Task: estimate the r2SCAN+rVV10 result for CsTaI6 [C2/c].
Answer: volume 40.5 Å³ per atom

Task: estimate the r2SCAN result for Ba₂Mg₁₂Sn₇ [P-3, #147].
Answer: volume 26.5 Å³ per atom

Q: What does r2SCAN+U+rVV10 give for GaI₄Ti [C2/m, #12]?
A: The volume is 35.8 Å³ per atom.

Task: estimate the r2SCAN result for A15 GeTa₃ [Pm-3n, #223].
Answer: volume 17.1 Å³ per atom

Task: estimate the r2SCAN result for Al₃Ti₅Zr [P6₃/mcm, #193].
Answer: volume 17.2 Å³ per atom

Task: estimate the r2SCAN+U result for Cr₃CuO₈ [C2/m, #12].
Answer: volume 11.9 Å³ per atom

Task: estimate the r2SCAN+U result for C₆Ca₃FeMg₂O₁₈ [P-1, #2].
Answer: volume 10.8 Å³ per atom

Q: What does r2SCAN give for Na₅O₆Te [C2/m, #12]?
A: The volume is 12.4 Å³ per atom.

Task: estimate the r2SCAN result for Ag₅Cu₂ [I4/mmm, #139].
Answer: volume 15.6 Å³ per atom

As measured, AgAsCa (P-62m) has a volume of 21.32 Å³/atom (diffraction).
Q: What does r2SCAN give for AgAsCa [Pnma, #62]?
A: The volume is 21.5 Å³ per atom.

Q: What does r2SCAN give for AgGa₂NaS₄ [I-4, #82]?
A: The volume is 22.2 Å³ per atom.

Task: estimate the r2SCAN result for AuGaV₄ [Cmmm, #65].
Answer: volume 14.6 Å³ per atom